DFT results

| compound | symmetry | case | method | remark | result | experiment |
|---|---|---|---|---|---|---|
| Cs2SrZn2Se4 | C2/m | - | optB88-vdW | - | atomic volume 32 A^3/atom | - |
| orthorhombic ZnBeS2 | Pmn21 | - | SG4 | - | electron effective mass m* 0.39 m₀ | - |
| 33R-silicon carbide | R3m | (11-20) in-plane biaxial strain of +1% | DFT-r2SCAN | without LO-TO splitting | top zone-centre optical mode 944 1/cm | unstrained SiC (3-layer polytype, F-43m): highest zone-centre phonon = 795 cm⁻¹ (Raman) |
| hexagonal InPd6Sb | P-6m2 | - | DFT-PBEsol | - | E_form -0.4 eV per atom | - |
| monoclinic Al3TaZr5C3 | Cm | - | HSE03 | - | DOS within ~0.4 eV of EF 0.357 states/eV per atom; alloy formation enthalpy from the R3m parent compounds Zr2AlC and Ta2AlC -8.636 meV per atom | - |
| Li3Ti3Ir3SnSi2 | Imm2 | +0.75% biaxial strain in the (100) plane | DFT-r2SCAN | - | strain energy 1.690 meV per atom; mean in-plane normal stress in the tension-positive convention 2.548 GPa | - |
| monoclinic GaIn2Ag3S6 | C2/m | - | DFT-r2SCAN | doubtful | directionally averaged hole effective mass (harmonic mean) 0.748 m₀ | - |
| cubic InCu4La | F-43m | (001) in-plane biaxial strain of +1% | r²SCAN+D3(BJ) | - | atomic volume 16 A^3/atom | - |